1. B11 AgTi: PBE volume 17.5 Å³/atom [measured: AgTi (P4/mmm): volume 17.17 Å³/atom (diffraction)]
2. BiAgRb2Br6 [P4/mmm]: PET-OMAD-S (machine-learned potential) volume 35.9 Å³/atom
3. Sn2GeN4 [I-42d]: PBEsol volume 12.7 Å³/atom
4. Y2AlSc4N7 [C2/m]: PBE volume 12.1 Å³/atom
5. Na2Li2TaNb3O12 [R3]: LDA volume 10.9 Å³/atom
6. ordered In0.5GaAl0.5PN [Pm]: MACE-MPA-0 (machine-learned potential) volume 16.7 Å³/atom
7. Mo4NbZrS12 [Cm]: r²SCAN+rVV10 volume 18.8 Å³/atom
8. Au5Pt3Sr8As8 [Amm2]: MACE-MPA-0 (machine-learned potential) volume 24.8 Å³/atom